DFT results

TiV₃Te₈ (space group R3̄m), magnetic ordering: UUD
functional: HSE06+D3(BJ)
computed E_gap: 0.00 eV

Ti₃Co₄ (space group I4/mmm)
functional: AM05
computed E_gap: 0.00 eV

In₆AlAsP₂Sb₄ (space group Cm)
functional: SOGGA
cell volume per atom: 29.5 Å³/atom

WCu₇ (space group Fm3̄m)
functional: mBEEF
remark: doubtful: a missing or small moment may come from starting with too little spin, or none
density of states within about 0.2 eV of the Fermi energy: 0.985 states/eV per atom

Ni₈As₂P (space group C2/m), ε_biax = +1.6% in the (001) plane
functional: HSE
computed E_gap: 0.00 eV

ordered Ga₀.₂₅In₀.₇₅N (space group C2/m)
functional: HSE
computed E_gap: 1.19 eV

NaBe₂Zn₂P₃ (space group R3m), R3m chemical order, 50% hetero-pairs
functional: PET-OMat-S+D3(BJ) (machine-learned potential)
ΔE_f: -0.24 eV/atom

Cu₂GeSe₃ (space group Cc), +3.6% [100]/[010] shear strain
functional: r2SCAN0
computed lowest direct band-gap energy E_dir: 1.236 eV
expt.: unstrained Cu2GeSe3 (Cc): band gap = 0.81 eV (300 K, optical absorption edge)

LiC₂S₂ (space group C2/m)
functional: evGW0@r2SCAN
computed lowest direct band-gap energy E_dir: 2.804 eV

BeTe (space group P3̄m1)
functional: HSE06+D3
ρ_calc: 4.850 g/cm3
average nearest-neighbor distance: 2.437 Å
length of lattice vector a: 3.918 Å
lattice parameter c: 7.035 Å
mean distance d_avg of the 4 nearest atoms from the Te site: 2.453 Å
expt.: BeTe (zincblende, F-43m): density = 5.09 g/cm³ (calculated density)

Hf₄CN₂ (space group P1)
functional: r²SCAN
ρ_calc: 13.20 g/cm3
average nearest-neighbor distance: 2.234 Å

Cu₂InBi₂ (space group P2₁/m)
functional: WC
remark: doubtful
density of states within about 0.2 eV of the Fermi energy: 0.360 states/eV per atom

Pt3TeSe3S2 (space group Cm), -4.5% biaxial strain in the (010) plane
functional: LDA
density of states within about 0.2 eV of the Fermi energy: 0.252 states/eV per atom

Au₃Cu (space group Pmmn)
functional: EAM (force field)
cell volume per atom: 15.3 Å³/atom
expt.: Au3Cu (Pm-3m): volume = 15.58 Å³/atom (diffraction)

HfCo4Ge6 (space group I-42m)
functional: rVV10
remark: doubtful: the average over energy may be far from the value at the Fermi level itself, and can even change the other way
density of states within about 0.4 eV of the Fermi energy: 0.519 states/eV per atom

ScCuAl₄Ge₂ (space group R3̄m), +3.6% [0001]/[112̄0] shear strain
functional: HISS
density of states within about 0.2 eV of the Fermi energy: 0.140 states/eV per atom
E_strained − E_unstrained: 4.681 meV atom⁻¹
stress in shear: 2.335 GPa

BiO₂ (space group C2/c), ε_biax = +1.5% in the (100) plane
functional: r²SCAN
m_e*: 0.75 m_0

ZrGe (space group P63/mmc), started as NiAs type
functional: r²SCAN
ΔE_f: -0.68 eV/atom

FePt₆In (space group P4/mmm)
functional: GGA-PBEsol
cell volume per atom: 15.1 Å³/atom

Y₂CoCuO₆ (space group R3̄)
functional: r²SCAN
length of lattice vector a: 5.401 Å
lattice parameter c: 12.48 Å
ρ_calc: 6.261 g/cm3
average nearest-neighbor distance: 1.968 Å

ordered AgAlSTe₀.₅Se₀.₅ (space group P1), P1 chemical order, 50% hetero-pairs
functional: r2SCAN0
computed E_gap: 1.40 eV

L10 NiFe (space group P4/mmm)
functional: GAM
remark: not the ground state
density of states within about 0.4 eV of the Fermi energy: 1.268 states/eV per atom
largest single-site spin moment (m_max): 3.074 μB
E_MAE (easy axis > 0): 0.065 meV atom⁻¹
MAE density (easy axis if positive): 0.893 MJ/m³
μ_orb of the most magnetic element: 0.104 μB
expt.: NiFe (L1_0, P4/mmm): magnetic anisotropy constant = 1.3 MJ/m³ (uniaxial Ku, partially ordered, order parameter 0.4); NiFe (alloy, Fm-3m): ordered moment = 2.6 μB (for Fe, neutron diffuse scattering)

As₂SO₂ (space group P1), P1 chemical order, 44% hetero-pairs
functional: PBEsol+D3(BJ)
remark: doubtful: it includes the strain energy of another functional's geometry
total energy with respect to the C2-ordered phase: -19.39 meV atom⁻¹

MgIn₂S₄ (space group R3̄m)
functional: GGA-PBEsol
m_e*: 0.18 m_0